Simulation summary

* Pb4CGe3 [P-4m2], -3% biaxial strain in the (001) plane: MACE-MPA-0 (machine-learned potential) lowest optical phonon at the zone centre (negative if imaginary) 31.80 cm⁻¹
* Mg₄PdAl [I422, tetragonal]: PET-OMat-S (machine-learned potential) energy of formation -0.31 eV per atom
* CaZn₃SeTe₃ [R3m, rhombohedral], 2 GPa: LDA calculated smallest direct gap 1.513 eV
* AgSc2In [P4/mmm]: HSE06 calculated band gap 0.00 eV
* TiSi₃C₄ [R3m, rhombohedral]: GFN1-xTB (tight binding) hole mass (harmonic mean over directions) 1.169 m_e
* Fe₃GaSb₂ [P6/mmm, hexagonal]: r2SCAN energy of formation 0.13 eV per atom
* nickel disilicide [Fm-3m, cubic], +3% strain applied along the [110] axis: r2SCAN lowest optical phonon at the zone centre (negative if imaginary) 297.4 cm⁻¹, electron-phonon coupling constant λ 0.285, electrons' mean free path at 300 K 13.87 nm
* Sn₉Si [R3m, rhombohedral], biaxial ε∥ = +2%, (0001) plane: PET-MAD-S 1.6 (machine-learned potential) lowest optical phonon at the zone centre (negative if imaginary) 27.32 cm⁻¹
* Sr₂HgI₄ [R-3m, rhombohedral]: HSE06 calculated smallest direct gap 4.123 eV
* eta-AuSn₄ [Ccce, orthorhombic]: TM volume 24.5 Å³ per atom [experiment: AuSn4 (Aea2): volume 24.84 Å³/atom (diffraction)]
* InGa₆P₅As₂ [R3m, rhombohedral], -2.25% strain applied along the [11-20] axis: PBEsol lowest optical phonon at the zone centre (negative if imaginary) 32.22 cm⁻¹
* Sr₂TeH₂ [I4/mmm, tetragonal]: PBEsol hole mass (harmonic mean over directions) 0.587 m_e, shear modulus (Hill average) 24.13 GPa, Young's modulus (Hill average) 60.10 GPa, elastic constant C11 93.16 GPa, elastic constant C12 14.49 GPa